* ZrSiO₄ in #65, keeping the ZrGeO₄ lattice: PBEsol (remark: without LO-TO splitting) highest phonon wavenumber at q = 0 (without LO–TO splitting) 746 cm^-1 [observed: unstrained ZrSiO4 (zircon, tetragonal, I41/amd): highest zone-centre phonon 1008 cm⁻¹ (Raman spectroscopy)]
* TiMoS₃Se in #156: GFN1-xTB (tight binding) (remark: doubtful: it relaxed to a cell whose proportions differ from the given one's by over 8%; without LO-TO splitting) highest phonon wavenumber at q = 0 (without LO–TO splitting) 359 cm^-1
* W₄S₃O₅, 2D sheet: r²SCAN (remark: without LO-TO splitting) highest phonon wavenumber at q = 0 (without LO–TO splitting) 684 cm^-1
* graphite (C) in P63/mmc, +1% biaxial strain in the (0001) plane, other dimensions held: r²SCAN+rVV10 (remark: without LO-TO splitting) highest phonon wavenumber at q = 0 (without LO–TO splitting) 1546 cm^-1 [observed: unstrained C (hexagonal graphite, P63/mmc): highest zone-centre phonon 1588 cm⁻¹ (infrared spectroscopy)]
* hcp Cu: GFN1-xTB (tight binding) (remark: without LO-TO splitting) highest phonon wavenumber at q = 0 (without LO–TO splitting) 150 cm^-1
* CaSnNP in #160: PET-OMAD-S (machine-learned potential) (remark: without LO-TO splitting) highest phonon wavenumber at q = 0 (without LO–TO splitting) 390 cm^-1
* NaBiZr₂O₆ in #99: MACE-MPA-0+D3(BJ) (machine-learned potential) (remark: without LO-TO splitting) highest phonon wavenumber at q = 0 (without LO–TO splitting) 748 cm^-1
* Cd4S3Te in P3m1: Stillinger-Weber (force field) (remark: without LO-TO splitting) highest phonon wavenumber at q = 0 (without LO–TO splitting) 368 cm^-1
* rock-salt TaC: PBE (remark: without LO-TO splitting) highest phonon wavenumber at q = 0 (without LO–TO splitting) 538 cm^-1
* BaCaTi₂O₆ in #38, (001) in-plane biaxial strain of -1%: PBE (remark: without LO-TO splitting) highest phonon wavenumber at q = 0 (without LO–TO splitting) 752 cm^-1
* PNbS₄ in #82, (001) in-plane biaxial strain of +2%: PBE (remark: without LO-TO splitting) highest phonon wavenumber at q = 0 (without LO–TO splitting) 413 cm^-1
* Ga₂AlAs₂P in #119: PBE (remark: without LO-TO splitting) highest phonon wavenumber at q = 0 (without LO–TO splitting) 377 cm^-1